Simulation summary

Formula & Symmetry & Case & Method & Remark & Result & experiment \\
\hline
GaP & - & (110) film, about 10 Å thick & DFT (r2SCAN) & - & E_vac − E_CBM 4.37 eV & - \\
WMoS2Se2 & #160 & chlorine substituting for sulfur (Cl(S)) (next to 3 W), on 1 of 8 sublattice sites & LAK & - & calculated maximum gap around the Fermi energy 0.799 eV; calculated occupied-unoccupied gap 0.000 eV & WMoS2Se2 (alloy, P63/mmc): optical gap = 1.74 eV (nanostructure, UV-Vis absorbance) \\
WSSe & - & neutral missing sulfur atom (v(S)) (site 2 of 3) in a sheet, 27-atom supercell & HSE06@PBE & - & calculated maximum gap around the Fermi energy 1.675 eV; calculated occupied-unoccupied gap 1.675 eV & - \\
SnGe2SeTe2 & #156 & - & DFT (PBE) & - & average electron effective mass 0.32 mₑ & - \\
FeB-type ZrSi & - & neutral silicon interstitial (Si(i)), 32-atom cell, Si-rich growth conditions & DFT (PBE) & doubtful: it includes the strain energy of another functional's geometry & ΔEf 4.65 eV & - \\
wurtzite CdSe & - & (10-10)-oriented surface, 11.4 Å thin film & DFT (PBEsol) & - & ionization potential 5.73 eV & CdSe (P63mc): ionisation energy = 6.6 eV (photoemission threshold) \\
La2BiO2 & #139 & (100)-oriented surface, 6.1 Å thin film & DFT (r2SCAN) & doubtful & density of states N(E) averaged over approximately EF ± 0.2 eV 0.220 states/eV per atom & - \\
Sn2Ge5Si & P3m1 & - & AM05 & - & density of states N(E) averaged over approximately EF ± 0.4 eV 0.101 states/eV per atom & - \\
BiSbTe3 & #10 & 2D sheet, number of layers: 1 & DFT-LDA & - & E_f -0.10 eV atom⁻¹ & - \\
zinc-blende SiGe & - & (110)-oriented surface, 11.8 Å layer with hydrogen surface passivation & DFT (r2SCAN) & - & nucleus-to-nucleus film thickness excluding hydrogen atoms 9.750 Å; minimum interatomic distance excluding H atoms 2.384 Å & - \\
LiOH & - & neutral missing oxygen atom (v(O)) in a sheet, vs. pure elements, 24 atoms/cell & DFT (PBE) & - & ΔEf 4.13 eV & - \\
Cu5Au4Zn3 & #150 & - & PET-OMAD-S (machine-learned potential) & - & V/N 14.0 A^3/atom & - \\
Au3In & #59 & (100)-oriented surface, 7.2 Å thin film & DFT (PBE) & - & calculated VBM–CBM gap 0.00 eV & - \\
LaAlO3 & I4/mcm & (100) surface, 10.8 Å film & DFT (PBE) & - & calculated VBM–CBM gap 3.77 eV & bulk LaAlO3 (R-3c): band gap = 5.6 eV (single crystal, optical measurement) \\
GeSnSTe & #160 & nitrogen substituting for sulfur (N(S)), on 1 of 7 sublattice sites & DFT (PBE) & - & a-axis lattice constant 4.119 Å; lattice parameter c 21.68 Å; avg. dopant–NN distance (6 neighbors) 2.803 Å; volume change per atom -3.594 % & - \\
Al2Cu & P-3m1 & (0001) surface, 12.4 Å film & EAM (force field) & - & specific surface energy 1.01 J/m2 & - \\
MgAl & #166 & - & DFT-LDA & - & density of states N(E) averaged over approximately EF ± 0.4 eV 0.421 states/eV per atom & - \\
Ga4SeS3 & #156 & - & DFT-LDA & - & calculated maximum gap around the Fermi energy 1.096 eV; calculated occupied-unoccupied gap 1.096 eV & - \\
BaTaS3 & P63/mmc & - & PET-OMat-S (machine-learned potential) & - & V/N 24.3 A^3/atom & volume = 23.31 Å³/atom (diffraction) \\
Ni & Fm-3m & - & MACE-MPA-0 (machine-learned potential) & - & bulk modulus B0 216 GPa & bulk modulus = 177 GPa (polycrystal, 293 K, soft) \\
TiCo & P4/mmm & - & DFT (PBEsol) & doubtful: the cell and its end members may not have kept one structure & alloy formation energy referenced to the Fm-3m phases of titanium and cobalt -451.6 meV per atom & - \\
Pd4Se & P-421c & (001) surface, 5.6 Å film & DFT (r2SCAN) & - & calculated VBM–CBM gap 0.00 eV & bulk Pd4Se (P-421c): band gap = 0 eV (a metal, no gap) \\
MnFeB2 & #31 & - & DFT (PBEsol) & - & bulk modulus B0 300 GPa & - \\
alpha-cristobalite SiO2 & P41212 & - & LAK & - & calculated VBM–CBM gap 6.16 eV & SiO2 (phase not stated): band gap = 9.0 eV (300 K) \\